1. PbRbSbCl6 (No. 149), neutral lead antisite on the chlorine site (Pb_{Cl}), 27 atoms per supercell: PBEsol+D3(BJ) net spin magnetic moment per cell 1 μ_B, highest spin magnetic moment among all atomic sites 0.575 μ_B
2. LuCaNaH6 (No. 174), neutral calcium antisite on the lutetium site (Ca_{Lu}), 54 atoms per supercell: r²SCAN mean radial displacement of the defect's first coordination shell (positive outward) 0.156 Å, maximum host-atom displacement 0.221 Å
3. pyrite-type GeN2 (No. 205): r²SCAN unit-cell parameter a 4.683 Å, density 6.509 g/cm^3, mean distance to the closest neighbouring atom 1.641 Å, avg. NN distance (N) 1.456 Å; vs observed: a = 4.67 Å
4. ScCaSb (No. 129), neutral scandium monovacancy (V_{Sc}), 24 atoms per supercell: OFR2 electronic DOS in a window of about ±0.4 eV centered on the Fermi energy 0.898 states/eV per atom